First-principles data

With PBE+D3, we obtain for potassium phosphide (P63/mmc) (remark: doubtful: it includes the strain energy of another functional's geometry) an energy of formation of -0.27 eV per atom.

With PBE+D3, we obtain for a (11-20) film of InGaNAs (about 8 Å thick (on the ordered crystal's own axes), with P for the outermost As) an ionization potential of 5.25 eV.

With revPBE, we obtain for a neutral Sb-on-Ga antisite in GaBSb2 (R3m) (28-atom cell) (remark: doubtful: the average over energy may be far from the value at the Fermi level itself, and can even change the other way) a density of states within about 0.4 eV of the Fermi level of 0.119 states/eV per atom.

Calculations on CdZnO2 (Pmc21) with PBE yield a shear modulus (Hill average) of 27.23 GPa and a Young's modulus (Hill average) of 75.36 GPa.

Calculations on a (110)-oriented PtSn4 surface (Ccce) (8.4 Å thick film) with SevenNet-l3i5 (machine-learned potential) yield a surface energy of 0.42 J/m².

Calculations on a F dopant on an O site (4-fold site) in InCu7O4 (C2/m) (site fraction 1/12) with PBEsol yield a substitution energy of -0.41 eV.

With PBEsol, we obtain for a (101)-oriented bismuth oxytelluride surface (I4/mmm) (7.6 Å thick film) a computed band gap of 0.93 eV.

Calculations on a (001)-oriented S-phase MgCuAl2 surface (10.6 Å thick film) with PBEsol yield a surface energy of 1.59 J/m².

With HSE06@PBE, we obtain for LiBiHf2O6 (R3) a computed widest gap near the Fermi level of 4.192 eV and a computed gap between filled and empty levels of 4.192 eV.

With PBEsol, we obtain for a (100) film of VO2 (about 11 Å thick, with Se for the outermost O) a work function of 5.13 eV.

Calculations on In4Al2B2Sb3As5 (Amm2) with PBEsol (remark: doubtful: it includes the strain energy of another functional's geometry) yield an energy of formation of 0.03 eV per atom.

With MACE-MPA-0+D3(BJ) (machine-learned potential), we obtain for In2SbP (P-4m2) a bulk modulus of 54 GPa.

With optB88-vdW, we obtain for Zr2SnPtS8 (C2/m) a hole mass (harmonic mean over directions) of 0.658 m_e.

Calculations on Al4AsP3 (P-43m) with PBE yield a hole mass (harmonic mean over directions) of 0.315 m_e, a shear modulus (Hill average) of 45.28 GPa, a Young's modulus (Hill average) of 114.0 GPa, a highest zone-centre vibration of the computed cell of 414.5 cm⁻¹, an energy of mixing from AlAs and AlP in the F-43m structure of 6.184 meV/atom and a Poisson's ratio (Hill average) of 0.259.

With PBE, we obtain for Mg6SbAs3 (Cm) a longitudinal speed of sound in a polycrystal of 4.108 km/s, a transverse speed of sound in a polycrystal of 2.030 km/s and an elastic Debye temperature of 238.7 K.

With PBE+D3(BJ), we obtain for a sheet of HfZrSeS5 (Pm) (1 layer) a mean distance to the nearest neighbour of 2.387 Å, a height between the outermost atoms of 6.133 Å, a lattice constant a of 3.619 Å and a lattice constant b of 5.051 Å.

Calculations on a Sc dopant on a Ti site in B27 titanium monosilicide (25% Sc-doped) with r2SCAN yield a density of states within about 0.4 eV of the Fermi level of 0.462 states/eV per atom.

With PBEsol, we obtain for TiRuO4 (Cmmm) a density of states within about 0.2 eV of the Fermi level of 0.563 states/eV per atom, a spin polarisation near the Fermi level of -36.75 % and a largest spin moment on one atom of 0.598 μB.

With WC, we obtain for a (10-10)-oriented Mg3Zn2CdTe6 surface (P31m) (20.1 Å thick film) a computed band gap of 1.65 eV.

Calculations on the (110) surface of CsKSnCl6 (F-43m) (3.7 Å film) with WC yield an ionization potential of 6.99 eV.

Calculations on beryllium chloride (P-3m1) with PBEsol+D3(BJ) yield a volume of 16.3 Å³ per atom. Experimentally, BeCl2 (Ibam) has a volume of 22.58 Å³/atom (diffraction).

Calculations on a Mg dopant on a Cd site in cadmium chloride (C2/m) (site fraction 1/12) with PET-OMat-S+D3(BJ) (machine-learned potential) yield a substitution energy of -2.35 eV.

Calculations on alpha-tungsten monoboride (I41/amd) with PBEsol yield an energy of formation of -0.42 eV per atom. When WB (I41/amd) is measured, the formation enthalpy is -63 kJ/mol (α, tetragonal Bg α-MoB-type, 298 K).

Calculations on NiAl5 (Cmmm) with SevenNet-0 (machine-learned potential) yield an energy of formation of -0.14 eV per atom.